First-principles data

Formula	Symmetry	Case	Theory	Remark	Result	measured
SnIn3Ag12	Im-3m, No. 229	-	TM	doubtful: it includes the strain energy of another functional's geometry	energy of formation -0.06 eV per atom	-
ZnNiCl6	R-3, No. 148	-	SevenNet-0 (machine-learned potential)	-	shear modulus (Hill average) 9.04 GPa; Young's modulus (Hill average) 24.13 GPa; elastic constant C11 35.35 GPa; elastic constant C12 14.47 GPa; elastic constant C13 19.51 GPa; elastic constant C33 44.22 GPa	-
TaW2TiC4	P2/m, No. 10	-	DFT (LDA)	doubtful: it includes the strain energy of another functional's geometry	energy of formation -0.38 eV per atom	-
C2H14F4O5SeZr	P-1, No. 2	-	SevenNet-0+D3(BJ) (machine-learned potential)	-	lowest optical phonon at the zone centre (negative if imaginary) 37.14 cm⁻¹	-
GeSiC	Ima2, No. 46	-	SOGGA11	-	density of states within about 0.2 eV of the Fermi level 0.401 states/eV per atom	-
Sc3Au2Si4	C2/m	-	DFT-r2SCAN	-	density of states within about 0.2 eV of the Fermi level 0.393 states/eV per atom	-
VZrS3Se	Pm, No. 6	-	DFT-HSE06	-	net moment 0.17 μB per atom	-
Sb3AuO6	P2/m, No. 10	-	DFT-PBEsol	doubtful: the gap is so narrow that the bands may be inverted	hole mass (harmonic mean over directions) 1.696 m_e	-
Mn3Si	Pm-3n	at 2 GPa	DFT-HSE06	-	calculated band gap 0.00 eV	Mn3Si (Fm-3m) at ambient pressure: band gap = 0 eV (a metal, no gap)
PdPt2Co8Mn	Amm2, No. 38	-	DFT-PBEsol	-	volume 11.9 Å³ per atom	-
B6NP5	Pmm2, No. 25	+1.5% biaxial strain in the (001) plane	DFT-PBEsol	-	mean electron mass 0.42 electron masses	-
Al2IBr	C2/m	on the lattice of Ga2IBr	r2SCAN-L	-	mean electron mass 0.59 electron masses	-
Pt3NiZn	Cmcm	no spin	DFT-r2SCAN	-	lattice constant a 3.895 Å; lattice constant b 18.35 Å; lattice constant c 3.901 Å; density 16.91 g/cm³; mean distance to the nearest neighbour 2.622 Å	-
Mg5MnZrHf5	Imm2, No. 44	-	DFT-HSE06	-	density of states within about 0.4 eV of the Fermi level 0.459 states/eV per atom	-
Mo2WSe6	P-6m2, No. 187	+3% biaxial strain in the (0001) plane	DFT-r2SCAN	-	hole mass (harmonic mean over directions) 0.901 m_e	-
3R-TaS2	-	-1% biaxial strain in the (0001) plane	r2SCAN+D3(BJ)	-	lattice constant a 3.288 Å; lattice constant c 18.35 Å; density 7.107 g/cm³; mean distance to the nearest neighbour 2.458 Å; shortest distance from S to its first shell of neighbours 2.457 Å; longest distance from S to its first shell of neighbours 2.460 Å	unstrained TaS2 (3-layer polytype, R3m): a = 3.32, c = 17.94 Å (powder X-ray diffraction); unstrained TaS2 (hexagonal, P63/mmc): density = 6.86 g/cm³